- Zn₄TeSSe₂ in P3m1, superlattice with a 3 + 3 repeat: rev-vdW-DF2 calculated E_gap 0.3 eV
- HfSeTe, atomically thin sheet: DFT-PBE near-Fermi-level density of states (DOS, window half-width ≈ 0.2 eV) 0.220 states/eV per atom
- NbNI, sheet: rev-vdW-DF2 (remark: doubtful: it includes the strain energy of another functional's geometry) formation energy from the elements -0.4 eV per atom
- rock-salt scandium nitride in Fm3̄m: DFT-PBE volume per atom 11 Å^3/atom; vs observed: volume 11.39 Å³/atom (diffraction)
- InPN₂, atomically thin sheet, parallel-stacked bilayer, N on top of N: PBE+D3(BJ) a-axis lattice constant 2.991 Å, average nearest-neighbor distance ⟨d_NN⟩ 1.812 Å, vertical distance between the top and bottom atoms 10.86 Å, vertical separation of the two layer centers 7.126 Å
- molybdenum disulfide (MoS₂), atomically thin sheet, bilayer, parallel stacking, S above a hollow site: optB86b-vdW (remark: doubtful) E_vac − E_VBM 5.5 eV
- Zn4S2TeSe in P-4m2, 1 + 1 superlattice: SevenNet-l3i5 (machine-learned potential) bulk modulus 59 GPa
- ZrHfS₂Te₂ in Pm: PBE+D3(BJ) volume per atom 26 Å^3/atom
- BiMg₂Li₂As in Pmm2, superlattice with a 3 + 3 repeat: PET-OMat-S (machine-learned potential) isotropic shear modulus μ (Hill approximation) 25.55 GPa, Young's modulus (Voigt–Reuss–Hill average) 63.63 GPa
- Co2AgPd in P-6m2, 1 + 1 superlattice: EAM (force field) bulk modulus 161 GPa
- CoNiGe4 in R-3m: DFT-PBEsol density 7.641 g cm⁻³, average nearest-neighbor distance ⟨d_NN⟩ 2.416 Å, a-axis lattice constant 3.974 Å, c lattice constant 19.46 Å, mean nearest-neighbour (NN) distance of germanium for a coordination number of 4 2.433 Å
- hafnium diselenide (HfSe₂), atomically thin sheet: DFT (LDA) calculated E_gap 0.5 eV
- Y3AlC in Pm-3m: DFT-r2SCAN calculated E_gap 0.0 eV
- AlGaN2 in Pmc21, 1 + 1 superlattice: DFT-PBE mean nearest-neighbour (NN) distance of aluminum for a coordination number of 4 1.907 Å
- gallium telluride (GaTe), atomically thin sheet, 2L, θ = 180°, Te atop Ga: PBE+D3(BJ) adhesion energy between the two layers 0.300 J m⁻²
- Ni₂Pd₂CoMnFe₂ in Pmmm, superlattice with a 1 + 1 repeat: MACE-MPA-0 (machine-learned potential) isotropic shear modulus μ (Hill approximation) 79.92 GPa, Young's modulus (Voigt–Reuss–Hill average) 206.4 GPa, Poisson's ratio (Hill) 0.291, longitudinal acoustic velocity (polycrystalline average) 5.490 km/s, speed of sound (shear waves, polycrystal) 2.981 km/s, θ_D from elastic constants 423.0 K